Simulation summary

Crystal	Symmetry	Case	experimental value	Functional	Remark	Result
GaSBr	Pmn2₁	-	-	MS0	-	calculated widest band gap in the vicinity of the Fermi level 2.774 eV; calculated HOMO-LUMO gap 2.774 eV
MgAl2O4	Cmcm	As substituting for O (next to 4 Al), 1 in 40	-	DD-r2SCANH	doubtful	calculated widest band gap in the vicinity of the Fermi level 4.031 eV
Ag2HgSnSe2Te2	C2	Mn substituting for Ag, 1 in 8	-	HISS	doubtful: the moment doesn't fit the electron count, so bands are partly filled on this k-mesh	calculated widest band gap in the vicinity of the Fermi level 0.566 eV; calculated HOMO-LUMO gap 0.000 eV; total spin moment per cell 4.5 Bohr magnetons; maximum site-projected spin moment 4.601 Bohr magnetons
stannite Cu2HgGeS4	I-42m	-	Cu2HgGeS4 (high-temperature orthorhombic, Pmn21): band gap 1.6 eV	HSEsol	-	calculated widest band gap in the vicinity of the Fermi level 1.028 eV; calculated HOMO-LUMO gap 1.028 eV
Ge7S2SeTe4	Cm	neutral Te interstitial, 42-atom cell	-	HISS	-	calculated widest band gap in the vicinity of the Fermi level 0.408 eV; calculated HOMO-LUMO gap 0.000 eV
Ba₂UCu₂S₅	C2/m	-	-	HSE	doubtful	calculated widest band gap in the vicinity of the Fermi level 1.441 eV
Al₃P₂Sb	P3m1	substitutional silicon impurity at the phosphorus site (SiP) (site 1 of 2), sublattice concentration 1/18	-	revTPSS	-	calculated widest band gap in the vicinity of the Fermi level 0.319 eV; calculated HOMO-LUMO gap 0.000 eV
BiTeO4	C2	Sn substituting for Bi (site 3 of 3), 1 in 4	-	vdW-DF-cx	-	calculated widest band gap in the vicinity of the Fermi level 0.973 eV; calculated HOMO-LUMO gap 0.157 eV
Sn₂Pt₂S₇Te	Cm	neutral tellurium-on-tin antisite defect (TeSn) (next to 5 S and 1 Te), 24-atom supercell	-	GW (G₀W₀@r2SCAN)	doubtful	calculated widest band gap in the vicinity of the Fermi level 0.836 eV; calculated HOMO-LUMO gap 0.836 eV
ZnN₄H₈Cl₂	C2/m	substitutional selenium impurity at the chlorine site (SeCl), sublattice concentration 1/6	-	RS-DDH	-	calculated widest band gap in the vicinity of the Fermi level 3.287 eV; calculated HOMO-LUMO gap 2.965 eV; total spin moment per cell 1 Bohr magnetons; maximum site-projected spin moment 0.610 Bohr magnetons
Ge₅Si₁₁	Cm	-	-	SCAN0	-	calculated widest band gap in the vicinity of the Fermi level 1.892 eV; calculated HOMO-LUMO gap 1.892 eV
ZnSnPSb	I212121	-	-	B1WC	-	calculated widest band gap in the vicinity of the Fermi level 0.532 eV; calculated HOMO-LUMO gap 0.532 eV
Ge₆SnSe₈	-	neutral selenium-site vacancy (VSe) (next to 2 Ge and 1 Sn) in a sheet, 30-atom supercell	-	DFT-LDA	-	calculated widest band gap in the vicinity of the Fermi level 0.774 eV; calculated HOMO-LUMO gap 0.774 eV
KScTl2I6	R3	Cl substituting for I (site 1 of 2), 1 in 18	-	HISS	-	calculated widest band gap in the vicinity of the Fermi level 3.750 eV; calculated HOMO-LUMO gap 3.750 eV
Hg₃Zn₄S₇	I-4m2	substitutional tellurium impurity at the sulfur site (TeS) (site 2 of 4), sublattice concentration 1/14	-	HSEsol+SOC	-	calculated widest band gap in the vicinity of the Fermi level 1.244 eV; calculated HOMO-LUMO gap 1.244 eV
lanthanum cobaltite	R-3c	-	band gap 0.5 eV (perovskite, low-spin state, t2g to eg gap)	HSE	-	calculated widest band gap in the vicinity of the Fermi level 2.611 eV; calculated HOMO-LUMO gap 2.611 eV
RbZnP	P-6m2	Te substituting for P, 1 in 12	-	r²SCAN	-	calculated widest band gap in the vicinity of the Fermi level 1.141 eV; calculated HOMO-LUMO gap 0.000 eV
LaBrI2	P21/m	neutral La vacancy, 32-atom cell	-	HSE	-	calculated widest band gap in the vicinity of the Fermi level 2.579 eV; calculated HOMO-LUMO gap 0.056 eV; total spin moment per cell 3 Bohr magnetons; maximum site-projected spin moment 0.452 Bohr magnetons
copper tungstate	P2₁/c	-	CuWO4 (P-1): optical gap 2.3 eV (from a fit that assumes an indirect gap, at room temperature, by optical absorption, on a single crystal), ordered moment 0.67 μB (for Cu)	HSE	not the ground state	calculated widest band gap in the vicinity of the Fermi level 1.970 eV; calculated HOMO-LUMO gap 1.970 eV; maximum site-projected spin moment 0.779 Bohr magnetons
BeZn3Se4	I-42m	Ga substituting for Be, 1 in 4	-	TASK	-	calculated widest band gap in the vicinity of the Fermi level 2.563 eV; calculated HOMO-LUMO gap 0.000 eV
W3MoSe5Te3	P1	-	-	HSE	-	calculated widest band gap in the vicinity of the Fermi level 1.378 eV; calculated HOMO-LUMO gap 1.378 eV
NaHgPO4	Cmcm	F substituting for O (site 2 of 2), 1 in 16	-	HSE	doubtful	calculated widest band gap in the vicinity of the Fermi level 2.511 eV
Mg2InSbN4	Pmn21	-	-	r2SCAN+D3(BJ)	-	calculated widest band gap in the vicinity of the Fermi level 1.585 eV; calculated HOMO-LUMO gap 1.585 eV
Cs₂KIrH₆	Fm-3m	neutral cesium-site vacancy (VCs), 40-atom supercell	-	GGA-PBEsol	-	calculated widest band gap in the vicinity of the Fermi level 2.732 eV; calculated HOMO-LUMO gap 0.000 eV